DFT results

Ti5TaO12 (C2/m), (110) facet, top layer O, then O and 2 Ti | r²SCAN | γ_surf 1.29 J/m^2
Cd2ZnS3 (Imm2), Ni substituting for Zn (NiZn) | r2SCAN with HSE06 band edges | (1+/0) CTL above the VBM 0.31 eV | (1+/0) CTL below the CBM 2.06 eV | (0/1-) CTL above the VBM 2.21 eV | (0/1-) CTL below the CBM 0.16 eV
MAB phase Mn2AlB2 (Cmmm), (110) facet, top layer Mn, then B | r²SCAN | average surface stress (fxx + fyy)/2 (positive in tension) 2.3 N/m
Hf3CN2 (Immm), (011) facet, top layer Hf, then C | r²SCAN | work function Φ 3.28 eV
wurtzite GaN (P63mc) | r²SCAN | mean atomic volume 11.4 Å³ per atom [measured: volume = 11.52 Å³/atom (diffraction)]
Zn0.5Mg0.5V2O4 (I4_1/a), random substitutional alloy | r2SCAN+U | average zinc–oxygen nearest-neighbour (NN) separation 1.97 angstrom | average magnesium–oxygen nearest-neighbour (NN) separation 1.97 angstrom
LiMgPdSn-type CrFeCoGa, (110) facet, top layer CrFeCoGa, then CrFeCoGa | r²SCAN | shift of the outer Fe atoms toward the vacuum, relative to the slab midplane 0.00 angstrom | shift of the outer Co atoms toward the vacuum, relative to the slab midplane 0.00 angstrom | shift of the outer Cr atoms toward the vacuum, relative to the slab midplane -0.01 angstrom | shift of the outer Ga atoms toward the vacuum, relative to the slab midplane 0.09 angstrom
Ti6Si2B (P-62m), Fe as a dilute alloying solute | r²SCAN (remark: it replaces Ti) | enthalpy of solution at saturation 0.94 eV | misfit volume ΔV -6.7 Å³ per solute atom | μ_solute 2.5 μB
CdSb-type ZnAs, (010) facet, top layer Zn, then As | r²SCAN | γ_surf 0.60 J/m^2
Bi2Se3 (C2/m), self-trapped hole polaron | r2SCAN+rVV10 (remark: no self-trapped carrier was found) | energy gain upon self-trapping 0.00 eV
LaMnSbO (P4/nmm), (101) facet, top layer Sb, then MnO, from the bulk band edges | HSE | ionization energy 4.93 eV
Ca2FeN2 (C2/m), (001) facet, top layer Fe, then N, from the bulk band edges | HSE | ionization energy 3.45 eV
LuYO2(O2) (Cm), (100) surface, ending in O over O and Y | r²SCAN | work function Φ 6.16 eV
Ag2ZnSnTe4 (I-4), (001) facet, top layer a half-occupied layer of AgZn, then 2 Te | r2SCAN+rVV10 | γ_avg 0.59 J/m^2 | offset of occupied surface levels above the VB edge 0.14 eV | average tensile surface stress (τ11 + τ22)/2 0.2 N/m
Sr2NbN3 (C2/c), Li substituting for Sr (LiSr), site 8f at 0.24 0.2 0.86, in the growth that favours it most | r2SCAN with HSE06 band edges | formation energy ΔEf with the Fermi level at the center of the bandgap 1.24 eV
LaTa3O9 (Pnma), Ta-on-La antisite defect (TaLa), in the growth that favours it most | r2SCAN with HSE06 band edges (remark: further charges may be stable) | defect formation energy of the -4 charge state for EF at the valence band edge 19.37 eV
SrPdGa3 (Cmcm), (101) facet, top layer Ga, then SrPdGa | r²SCAN | γ_surf 1.03 J/m^2
Ba2BiInSe5 (Cmc2_1), (010) facet, top layer Se, then Se | r2SCAN+rVV10 | γ_surf 0.56 J/m^2
Ba2TaO4 (I4/mmm) | r²SCAN | minimum Ta–O interatomic distance 2.02 angstrom | minimum Ba–O interatomic distance 2.69 angstrom
Gd2Cu2Cd (P4/mbm), (201) facet, top layer Cu, then Gd | r²SCAN | average surface stress (fxx + fyy)/2 (positive in tension) 0.7 N/m
triclinic NbS3, (10-2) facet, top layer S, then a half-occupied layer of S and S | r2SCAN+rVV10 | shift of the outer S atoms toward the vacuum, relative to the slab midplane 0.04 angstrom
ZB InP, complex of a P vacancy defect and Se substituting for P (VP–SeP) | HSE (remark: the host may rearrange around Se_P–v_P(0)) | (2+/0) CTL above the VBM 0.81 eV | (2+/0) CTL below the CBM 0.54 eV
HoPdGa (Pnma), (100) facet, top layer a half-occupied layer of Ho, then Ga | r²SCAN | work function Φ 3.47 eV
η-Ta2N3 (Pnma), (101) surface, ending in N over N and N | r²SCAN | average surface stress (fxx + fyy)/2 (positive in tension) -0.6 N/m